Formula & Symmetry & System & expt. & Theory & Volume per atom [Å³ per atom] \\
\hline
rhombohedral LiMg$_{2}$Tl$_{5}$ & #166 & - & - & r2SCAN & 26 \\
orthorhombic Rb$_{2}$AlBiH$_{2}$ & #44 & - & - & r2SCAN & 27 \\
tetragonal TiPd$_{8}$ & #139 & - & - & r2SCAN & 15 \\
SrI2 & Pnma & - & volume = 42.38 Å³/atom (diffraction) & r2SCAN+rVV10 & 46 \\
arsenopyrite-type RuSbTe & #14 & - & - & r2SCAN & 22 \\
orthorhombic CsZnAs & #63 & - & - & r2SCAN+rVV10 & 36 \\
SrMgHgP2 & P21/m & - & - & r2SCAN & 24 \\
orthorhombic SrPbSn & #63 & - & - & r2SCAN+rVV10 & 31 \\
orthorhombic Pd$_{5}$Cu$_{4}$In & #65 & - & - & r2SCAN & 14 \\
orthorhombic Sc$_{2}$B$_{2}$O$_{5}$F$_{2}$ & #65 & - & - & r2SCAN & 12 \\
cubic Ag$_{3}$AuBr$_{4}$ & #221 & - & - & r2SCAN+rVV10 & 23 \\
LiBF4 & I41/amd & - & LiBF4 (P3121): volume = 12.67 Å³/atom (200 K, diffraction) & r2SCAN & 10 \\
orthorhombic Mg$_{2}$B$_{3}$C & #25 & - & - & r2SCAN & 9 \\
cubic CaTlBi & #216 & - & - & r2SCAN & 35 \\
ScMgCu2 & Fm-3m & - & - & PBEsol & 16 \\
GeF2 & P212121 & - & volume = 16.73 Å³/atom (diffraction) & HSE06 & 19 \\
cubic LuMgCd$_{2}$ & #225 & - & - & r2SCAN & 22 \\
KAgCl2 & R-3m & - & - & r2SCAN & 25 \\
monoclinic Ca$_{3}$IrC$_{4}$ & #12 & no spin & - & r2SCAN & 16 \\
γ-lithium iodate & - & - & volume = 14.56 Å³/atom (diffraction) & r2SCAN & 14 \\
orthorhombic K$_{2}$P$_{2}$S$_{6}$ & #71 & - & - & optB86b-vdW & 25 \\
CuCd2I5 & P21/m & - & - & r2SCAN+rVV10 & 34 \\
tetragonal Cd$_{7}$Te$_{6}$I$_{2}$ & #115 & - & - & r2SCAN+rVV10 & 36 \\
cubic Ta$_{6}$BeGe & #200 & - & - & r2SCAN & 17 \\
monoclinic Li$_{4}$ZnTeO$_{6}$ & #5 & - & - & r2SCAN & 9 \\
monoclinic CuI$_{3}$ & #8 & - & - & r2SCAN+rVV10 & 34 \\
monoclinic ZnSeO$_{3}$ (zinc selenite) & #14 & - & ZnSeO3 (Pbca): volume = 13.40 Å³/atom (diffraction) & PBEsol & 13 \\
orthorhombic BaCaTi$_{2}$O$_{6}$ & #38 & - & - & r2SCAN & 13 \\
hexagonal EuPt$_{4}$B & #191 & - & volume = 16.94 Å³/atom (293 K, diffraction) & r2SCAN & 16 \\
trigonal ScBeAlSi$_{2}$ & #156 & - & - & r2SCAN & 17 \\
tetragonal Ag$_{3}$GeTe$_{4}$ & #121 & - & - & r2SCAN & 31 \\
Al2VO4(PO4) & P1 & - & - & r2SCAN & 15 \\